Calculated properties

formula	symmetry	case	theory	theoretical band gap [eV]	observed
In2NCl	P3m1	-	rVV10	0.00	-
BAlP2	P-4m2	+4.5% shear strain between [110] and [001]	DFT (PBE)	0.57	-
MgSeO4	#63	(001) plane strained biaxially by +3%	HSE06@PBE	4.72	-
ordered Si0.5Ge2.5N4	#6	[010]–[001] shear strain: +0.75%	DFT (PBE)	2.16	-
Sr2FeVO6	#123	-	DFT (PBE)	0.00	-
ordered MnS0.5Se0.5	#99	(001) plane strained biaxially by +1.5%	r2SCAN meta-GGA	1.46	-
h-BN	P63/mmc	-3% uniaxial strain along [1-100]	GW (G0W0 from PBE)	5.17	unstrained BN (hexagonal, P63/mmc): band gap 6.0 eV
RuCoAgAl	#216	-	r2SCAN meta-GGA	0.00	-
In4NAs2Sb	#25	-	AM05	0.00	-
GeSb2Te4	R3m	-	rev-vdW-DF2	0.23	-
ScLaO3	C2/c	-	DFT (PBEsol)	3.99	ScLaO3 (Pnma): band gap 6.0 eV (onset of optical conductivity)
ordered Ta0.25Nb0.75P	#5	(010) plane strained biaxially by -1.5%	DFT (PBEsol)	0.00	-